Simulation summary

| formula | symmetry | system | functional | remark | result | experiment |
|---|---|---|---|---|---|---|
| AlMg2Pd | P63/mmc | - | HSE06 | - | theoretical band gap 0.0 eV | - |
| BaCo2Ga4Mg2Sr | P4/mmm | 1:1 superlattice | PBEsol | - | B_0 65 GPa | - |
| AgCoCuSn | Pmmm | - | HISS | - | theoretical band gap 0.0 eV | - |
| La2S3 | P21/m | - | PBEsol | - | ΔH_f -2.2 eV per atom | La2S3 (phase not stated): formation enthalpy = -306.8 kcal/mol (298 K) |
| V4MnCrAl2 | P-4m2 | 1 + 1 superlattice | LDA | - | mean density of states in a window of roughly ±0.4 eV centred on E_F 1.168 states/eV per atom | - |
| CoMnPt2 | P4/mmm | - | PBEsol | not the ground state | net magnetic moment μ 1.3 μB per atom | - |
| Cd2SSeTe2Zn2 | P-4 | 2:2 superlattice | HSE06 | - | average volume per atom 28 Å³ per atom | - |
| VCuIn | P4/nmm | - | optB86b-vdW | - | mean density of states in a window of roughly ±0.4 eV centred on E_F 0.577 states/eV per atom | - |
| zeta-C3Nb4 | - | - | r²SCAN | - | ΔH_f -0.7 eV per atom | - |
| Ag2AuPt | R-3m | 1:1 superlattice | WC | - | theoretical band gap 0.0 eV | - |
| O4TiZr | P21/m | 4:4 superlattice | HSE06 | - | theoretical band gap 4.2 eV | O4TiZr (alloy, Pbcn): band gap = 3.65 eV (diffuse reflectance at room temperature) |
| In2O6SbSc | R3 | 2:2 superlattice | PBEsol0 | - | theoretical band gap 3.1 eV | - |